DFT-PBEsol gives wurtzite BeO (space group P63mc) a V/N of 7 Å³ per atom. As measured, it has a volume of 6.90 Å³/atom (diffraction).
DFT (LDA) gives aluminum phosphide (AlP) (space group No. 136) a lowest ω_opt(Γ) (< 0 if imaginary) of 38.91 cm^-1.